Simulation summary

As measured, Pb3O4 (P42/mbc) has a volume of 18.20 Å³/atom (293 K, diffraction). We ran DFT (r2SCAN) on Pb3O4 (P42/mbc) and found that its cell volume per atom is 18.8 Å³ per atom.

When Ba2Al5As5 (P3m1) is calculated with DFT (r2SCAN), the magnetic moment is 0.00 μ_B/atom.

We ran DFT (r2SCAN) on beta-K2SO4-type Ba2SiO4 and found that its compression modulus is 80 GPa.

When Mo4Be3B5 (P6_3/mmc) is calculated with DFT (LDA), the magnetic moment is 0.00 μ_B/atom.

When a neutral Cd vacancy in Cd2InAsTe2 (Pmn21) is calculated with r2SCAN+rVV10, the change in net spin moment caused by a single vacancy is 0.00 μ_B.

We ran DFT (r2SCAN) on AgTl2Pb2 (P4bm) (without spin polarization) and found that its cell volume per atom is 28.6 Å³ per atom.

When Cs2Cu2ThS4 (C2/m) (elements: metals) is calculated with hybrid DFT (HSE06), the energy cost of the most favourable interchange of two atoms of different species is 2.58 eV.

When KSc4GeS4 (R-3m) is calculated with DFT (r2SCAN), the density is 3.40 g/cm3, the energy above the convex hull of competing phases is 27 meV/atom, the cohesion energy is 5.11 eV atom⁻¹ and the DOS at the Fermi level is 0.31 per eV per atom.

We ran hybrid DFT (HSE06) on LiBiO3 (Pnna) and found that its magnetic moment is 0.00 μ_B/atom.

We ran r2SCAN+rVV10 on a (100)-oriented Ag2HgGeSe2S2 surface (C2) and found that its specific surface energy is 0.38 J/m^2.

When Cd7InP16 (P1) is calculated with r2SCANh, the theoretical E_g^SOC is 0.78 eV.

When Cu2SiTe3 (Cmc2_1) is calculated with hybrid DFT (HSE06), the cell volume per atom is 26.3 Å³ per atom.

When LaHfTaO6 (Pna2_1) is calculated with r2SCAN+rVV10, the compression modulus is 176 GPa.

When W9Tc11Zn3Si37 (P4mm) is calculated with DFT (r2SCAN), the modulus of rigidity (G) is 176 GPa and the Young's modulus E is 419 GPa.

When RbCa7W7ReO32 (P2) is calculated with r2SCANh, the magnetic moment is 0.00 μ_B/atom.

We ran r2SCAN+rVV10 on Li2ZnGeTe4 (I-42m) and found that its modulus of rigidity (G) is 13 GPa and its Young's modulus E is 35 GPa.

We ran DD-RSH-CAM with spin-orbit coupling on BeThN2 (Pnma) and found that its theoretical E_g^dir − E_g (DD-RSH-CAM) is 0.25 eV.

When HfTeO4 (Pna21) is calculated with DFT (r2SCAN), the magnetic moment is 0.00 μ_B/atom.

When Ba4Hf3O10 (I4/mmm) is calculated with DFT (r2SCAN), the density is 7.86 g/cm3, the energy above the convex hull of competing phases is 0 meV/atom and the cohesion energy is 6.83 eV atom⁻¹.

We ran HSE06, as a correction to r2SCAN+rVV10 on a (001)-oriented Ti4V2O13 surface (C2/m) and found that its ionization energy (HSE06) is 9.80 eV and its hybrid-functional (HSE06) electron affinity at the most stable facet is 6.54 eV.

We ran r2SCAN+rVV10 on the (0001) surface of Hf2GeTe2 (P-3c1) and found that its work function is 5.14 eV.

We ran r2SCAN+rVV10 on the (-111) surface of K3SbO4 (P-1) and found that its specific surface energy is 0.55 J/m^2.

Measurements on RbF (Fm-3m) find a density of 3.8665 g/cm³ (NaCl structure) and a cohesive energy of 171.5 kcal/mol, or 3.718 eV per atom. When rock-salt RbF (Fm-3m) is calculated with r2SCAN+rVV10, the density is 3.98 g/cm3, the energy above the convex hull of competing phases is -546 meV/atom and the cohesion energy is 3.78 eV atom⁻¹.

We ran DFT (r2SCAN) on Ca2YPt2 (R-3) and found that its ΔE_f is -1.00 eV atom⁻¹.

When ScTiPd2 (Fm-3m) is calculated with DFT (r2SCAN), the modulus of rigidity (G) is 28 GPa and the Young's modulus E is 77 GPa.

We ran the study of doping limits (r2SCAN+rVV10, against HSE06's band edges) on GaBP2 (I-42d) and found that its E_F − E_V at the p-type doping limit is -0.41 eV and its n-type doping limit below the CBM is -0.67 eV.

We ran r2SCAN+rVV10 on PbSnTe3 (Pnma) and found that its magnetic moment is 0.00 μ_B/atom.

We ran hybrid DFT (HSE06) on Cd5(BO3)2F4 (P2_1/c) and found that its cell volume per atom is 12.9 Å³ per atom.

We ran HSEsol on Ti16Ge8O47Te (P1) and found that its theoretical bandgap is 3.30 eV.

We ran DFT (r2SCAN) on Nb6AlBi (I4/mmm) and found that its ΔE_f is -0.10 eV atom⁻¹.

We ran HSE06 with spin-orbit coupling where it matters, at 300 K on AgMgAlTe3 (C2221) (carriers: holes) and found that its hole density-of-states effective mass (HSE06) is 0.63 m0.

We ran r2SCAN+rVV10 on PoS (Cccm) and found that its cell volume per atom is 28.7 Å³ per atom.